{"compound": "filled skutterudite CeFe4P12", "space_group": "Im-3, no. 204", "method": "r²SCANh", "incompressibility [GPa]": 166, "experimental value": "bulk modulus 162 GPa (filled skutterudite, high-pressure X-ray diffraction)"}
{"compound": "BaHgSe2", "space_group": "Pmc2_1, no. 26", "method": "HSE06", "calculated minimum vertical gap between the valence and conduction bands [eV]": 1.66, "experimental value": "band gap 1.56 eV (optical diffuse reflectance spectroscopy)"}